{"formula": "CdMgZn2Se2Te2", "sg": "Cmm2", "xc": "PET-OMAD-S+D3(BJ) (machine-learned potential)", "bulk modulus [GPa]": 52}
{"formula": "hcp Zn", "sg": "P63/mmc", "case": "(10-10) surface, 11.4 Å film", "xc": "DFT-PBE", "surface energy [J/m²]": 0.66, "observed": "Zn (P63/mmc): mean surface energy = 0.83 J/m² (solid-vapor, at the melting point)"}
{"formula": "hexagonal S4 V1 W1", "sg": "P6̄m2, hexagonal", "case": "neutral Li in an interstitial position (Liᵢ), 24-atom cell", "xc": "DFT (LDA)", "remark": "doubtful: the cells may differ in a second way, such as a distortion that only some of them made, so their differences needn't come from the stated change", "density of states within about 0.4 eV of the Fermi level [states/eV per atom]": 0.341}
{"formula": "monoclinic C5 Hf1 Ta4(100)", "sg": "C2/m, monoclinic", "case": "13.7 Å film", "xc": "DFT-PBEsol", "surface energy [J/m²]": 3.91}
{"formula": "TiSn2SiO8", "sg": "C2/m", "xc": "optB88-vdW", "volume [Å³ per atom]": 11.0}
{"formula": "hexagonal Re1 S2 Se2 W1", "sg": "P6̄m2, hexagonal", "xc": "PBE+D3(BJ)", "lattice constant a [Å]": 3.153, "lattice constant c [Å]": 12.66, "density [g/cm³]": 9.018, "mean distance to the nearest neighbour [Å]": 2.473, "mean distance from W to its 6 nearest neighbours [Å]": 2.410, "mean distance from Re to its 6 nearest neighbours [Å]": 2.537}
{"formula": "monoclinic Co1 Pt1 Si4", "sg": "C2/m, monoclinic", "xc": "DFT-PBE", "lattice constant a [Å]": 6.757, "lattice constant b [Å]": 3.912, "lattice constant c [Å]": 6.945, "density [g/cm³]": 7.001, "mean distance to the nearest neighbour [Å]": 2.340, "mean distance from Pt to its 8 nearest neighbours [Å]": 2.497}
{"formula": "monoclinic Mo1 S4 Ta1", "sg": "Pm, monoclinic", "case": "sheet, 2 layers", "xc": "PBE+D3(BJ)", "density of states within about 0.2 eV of the Fermi level [states/eV per atom]": 0.438}
{"formula": "trigonal Hf1 Se1 Te1", "sg": "P3m1, trigonal", "case": "sheet, 2 layers", "xc": "r2SCAN+D3(BJ)", "ionization potential [eV]": 4.92}
{"formula": "Al1 Sb1(110)", "case": "13.1 Å film", "xc": "DFT-PBEsol", "electron affinity [eV]": 4.29, "observed": "electron affinity = 3.65 eV (single crystal, (110) face, photoelectric threshold minus gap)"}
{"formula": "HfO2", "sg": "P42/nmc", "xc": "DFT-PBE", "mean electronic relative permittivity": 5.024, "long-wavelength refractive index (mean over directions)": 2.241, "birefringence (extraordinary less ordinary index)": -0.119, "observed": "HfO2 (phase not stated): electronic permittivity = 4 (from refractive index squared), refractive index = 1.95 (infrared)"}
{"formula": "zinc-blende GaSb", "sg": "F-43m", "xc": "DFT-PBEsol", "longitudinal speed of sound in a polycrystal [km/s]": 4.055, "transverse speed of sound in a polycrystal [km/s]": 2.339, "elastic Debye temperature [K]": 252.9, "observed": "longitudinal speed of sound = 4.3 km/s, transverse speed of sound = 2.52 km/s, Debye temperature = 270 K (ZnS type)"}
{"formula": "hexagonal ordered W₀.₅Mo₀.₅Se₂", "sg": "P6̄m2, hexagonal", "case": "Bi incorporated on the Se sublattice (BiSe) (next to 3 W), 1 in 16", "xc": "DFT (LDA)", "remark": "doubtful", "net spin moment of the cell [μB]": 0.001, "largest spin moment on one atom [μB]": 0.000}
{"formula": "rhombohedral Al7 As3 P4", "sg": "R3m, rhombohedral", "xc": "HSE03", "calculated widest gap near the Fermi level [eV]": 1.888, "calculated gap between filled and empty levels [eV]": 1.888}
{"formula": "ScGaAlN3", "sg": "P3m1", "case": "neutral Ga vacancy, 24-atom cell", "xc": "DFT-PBE", "mean outward shift of the defect site's first shell of neighbours [Å]": 0.098, "largest shift of a host atom [Å]": 0.119}
{"formula": "nitratine (NaNO3)", "sg": "R-3c", "case": "neutral N vacancy, 30-atom cell", "xc": "r2SCAN+D3(BJ)-ATM", "net spin moment of the cell [μB]": 1, "largest spin moment on one atom [μB]": 0.292}
{"formula": "hexagonal Ag1 Ge1 Ti1(101̄0)", "sg": "P6̄2m, hexagonal", "case": "11.7 Å film", "xc": "DFT-PBE", "calculated band gap [eV]": 0.00}
{"formula": "trigonal Ga1 In2 Sb3", "sg": "P3m1, trigonal", "xc": "DFT-PBEsol", "volume [Å³ per atom]": 32.6}
{"formula": "CuGaO2", "sg": "Pna21", "xc": "DFT-PBEsol", "lattice constant a [Å]": 5.338, "lattice constant b [Å]": 6.444, "lattice constant c [Å]": 5.424, "density [g/cm³]": 5.884, "mean distance to the nearest neighbour [Å]": 1.877, "shortest distance between two atoms [Å]": 1.855, "observed": "a = 5.46, b = 6.61, c = 5.274 Å (293 K, synchrotron powder X-ray diffraction, on the paper's own axes); CuGaO2 (R-3m): density = 6.034 g/cm³ (X-ray)"}
{"formula": "beta-MgCl2", "sg": "P-3m1", "case": "sheet, 2 layers", "xc": "LDA (VWN)", "calculated smallest direct gap [eV]": 5.482, "observed": "bulk MgCl2 (R-3m): band gap = 9.2 eV"}
{"formula": "cubic Ca1 O6 Sr1 Ti2", "sg": "Fm3̄m, cubic", "xc": "DFT-PBE", "remark": "doubtful: the cell and its end members may not have kept one structure", "energy of mixing from SrTiO3 and CaTiO3 in the Pm-3m structure [meV/atom]": 2.691}
{"formula": "rutile MgF₂(110)", "case": "13.1 Å film", "xc": "DFT-PBEsol", "surface energy [J/m²]": 0.65}
{"formula": "hexagonal Si2 Ta1 Ti1(112̄0)", "sg": "P6̄m2, hexagonal", "case": "8.7 Å film", "xc": "DFT-PBEsol", "surface energy [J/m²]": 2.12}
{"formula": "tetragonal N6 Nb2 Ti3 Zr1", "sg": "P4/mmm, tetragonal", "case": "C incorporated on the N sublattice (CN) (next to 6 Ti), 16.7% C", "xc": "LDA+SOC", "density of states within about 0.4 eV of the Fermi level [states/eV per atom]": 0.402}